Computed values

| Compound | Symmetry | System | Theory | Remark | Result | lab value |
|---|---|---|---|---|---|---|
| NbZrTi2Si8 | Amm2 | - | PW91 | - | calculated bandgap energy 0.0 eV | - |
| LiSbTe$_2$ | R$\bar{3}$m | - | GGA-PBEsol | - | volumetric mass density 5.828 g/cm3; mean nearest-neighbor separation 2.993 Å; unit-cell edge length a 4.274 Å; c-axis length 20.75 Å; average distance from the Te site to its 6 nearest neighbors 3.013 Å | - |
| PbSi4Ge5 | I-4m2 | - | GGA-PBEsol | - | volume 23 Å3/atom | - |
| SnGe$_4$Si$_7$ | Cm | +2.25% uniaxial strain along [010] | GGA-PBE | - | directionally averaged hole effective mass (harmonic mean) 0.140 m_e; strain energy 4.489 meV atom⁻¹; applied uniaxial stress (σ > 0 for tension) 2.800 GPa | - |
| breithauptite (nickel antimonide) | P6$_3$/mmc | started as P63/mmc | LAK | doubtful: it includes the strain energy of another functional's geometry | ΔH$_f$ -0.1 eV atom⁻¹ | formation enthalpy -66.2 kJ/mol (NiAs type, 298 K) |
| LaBCrO5 | P31 | - | PBE+U | - | unit-cell edge length a 7.117 Å; c-axis length 6.869 Å | - |
| TiHfCN | R3m | - | TPSS | doubtful: it includes the strain energy of another functional's geometry | ΔH$_f$ -1.5 eV atom⁻¹ | - |
| GeHfCSn | R3m | - | DFT-LDA | - | density of states N(E) averaged over approximately E$_F$ ± 0.2 eV 0.478 states/eV per atom | - |
| hcp nickel | - | - | EAM (force field) | - | G$_H$ 78.89 GPa; VRH Young's modulus 205.9 GPa; energy relative to fcc 2.40 meV atom⁻¹; isotropic Poisson ratio (VRH) 0.305; polycrystalline longitudinal sound velocity 5.606 km s⁻¹; v$_t$ (polycrystal) 2.969 km s⁻¹ | Ni (Fm-3m): Young's modulus 207 GPa (bulk), Poisson's ratio 0.312 (polycrystal, 293 K, soft), transverse speed of sound 2.96 km/s (293 K, isotropic solid); Ni (fcc, Fm-3m): shear modulus 76 GPa; Ni (phase not stated): longitudinal speed of sound 6.04 km/s (bulk (plate) velocity) |
| PtCoNi6 | R-3m | - | PET-OMat-S (machine-learned potential) | without LO-TO splitting | highest-frequency Γ mode without LO–TO splitting 248 cm^-1 | - |
| Al$_2$Zr$_4$SbP | Pm | +3% biaxial strain in the (001) plane | GGA-PBEsol | - | volume 20 Å3/atom | - |
| hexagonal BiRb$_3$ | P6$_3$/mmc | - | r²SCAN | - | ΔH$_f$ -0.4 eV atom⁻¹ | - |
| WRe | Cmmm | at 16 GPa | DFT-LDA | - | density of states N(E) averaged over approximately E$_F$ ± 0.2 eV 0.772 states/eV per atom; enthalpy difference with respect to the CsCl-type structure 27.75 meV atom⁻¹ | - |
| Ni2Ge | Pnma | -2.25% biaxial strain in the (001) plane | GGA-PBE | - | unit-cell edge length a 5.041 Å; unit-cell parameter b 3.749 Å; c-axis length 7.473 Å; volumetric mass density 8.937 g/cm3; mean nearest-neighbor separation 2.378 Å; smallest first-neighbour distance of nickel 2.370 Å | - |
| SnZrBa$_2$O$_6$ | P4/mmm | +0.5% biaxial strain in the (001) plane | GGA-PBE | - | calculated smallest valence-to-conduction band gap at the same k-point 2.617 eV | unstrained BaZr0.5Sn0.5O3 (alloy, Pm-3m): band gap 4.2 eV (UV-vis diffuse reflectance at room temperature) |
| Cs$_2$Te$_3$ | Cmc2$_1$ | - | r²SCAN | - | unit-cell edge length a 8.710 Å; unit-cell parameter b 12.34 Å; c-axis length 8.753 Å; volumetric mass density 4.577 g/cm3; mean nearest-neighbor separation 3.222 Å; smallest first-neighbour distance of cesium 3.841 Å | - |